First-principles data

Q: What does DFT (r2SCAN) give for Ba1 H3 In3 Sn3 Sr2 (space group R3)?
A: The lattice parameter a is 8.144 Å, the unit cell dimension c is 15.99 Å, the density is 5.510 g/cm3 and the nearest-neighbor distance averaged over all atoms is 2.353 Å.

Q: What does RPA@r²SCAN give for Pt1 W1 (space group Pmma) (remark: doubtful: it includes the strain energy of another functional's geometry)?
A: The E_f is -0.27 eV per atom.

Q: What does mBEEF give for Hf1 O3 Sn1 (space group R3m) (-4.5% biaxial strain in the (0001) plane)?
A: The V/N is 13.6 Å3/atom.

Task: estimate the DFT (r2SCAN) result for Au1 Cs4 P2 Rb1 (space group R3̄m).
Answer: E_f -0.44 eV per atom

Q: What does DFT (LDA) give for CaAuO2 (space group C2/m)?
A: The theoretical band gap is 1.45 eV.

Task: estimate the DFT (r2SCAN) result for Pd3 Pt2 (space group I4/mmm) (+1.5% biaxial strain in the (110) plane) (remark: without LO-TO splitting).
Answer: maximum zone-center phonon frequency (no LO-TO splitting) 197 cm⁻¹

Q: What does DFT (r2SCAN) give for defect chalcopyrite cadmium indium telluride (at 1 GPa) (remark: without LO-TO splitting)?
A: The maximum zone-center phonon frequency (no LO-TO splitting) is 179 cm⁻¹.
As measured, CdIn2Te4 (I-42m) at ambient pressure has a highest zone-centre phonon of 169 cm⁻¹ (infrared reflectivity).

Task: estimate the hybrid DFT (HSE06) result for Al1 Rh1 (space group I4₁/amd) (remark: doubtful: it includes the strain energy of another functional's geometry).
Answer: E_f -0.91 eV per atom
Measurements on Al1 Rh1 (Pm-3m) find a formation enthalpy of -212.7 kJ/mol (powder, direct synthesis calorimetry).